Q: What does WC give for trigonal In₂Al₂NP₃ (P3m1, no. 156)?
A: The volume is 20.2 Å³/atom.

Task: estimate the rVV10 result for hexagonal tungsten(IV) sulfide (P6̄m2, no. 187) (at 3 GPa).
Answer: volume 19.0 Å³/atom
When WS2 (R3m) at ambient pressure is measured, the volume is 17.74 Å³/atom (diffraction).

Q: What does SevenNet-l3i5 (machine-learned potential) give for MnCo2Al3 (P4/mmm)?
A: The volume is 12.3 Å³/atom.

Task: estimate the DFT (PBEsol) result for monoclinic strontium superoxide (C2/c, no. 15).
Answer: volume 12.2 Å³/atom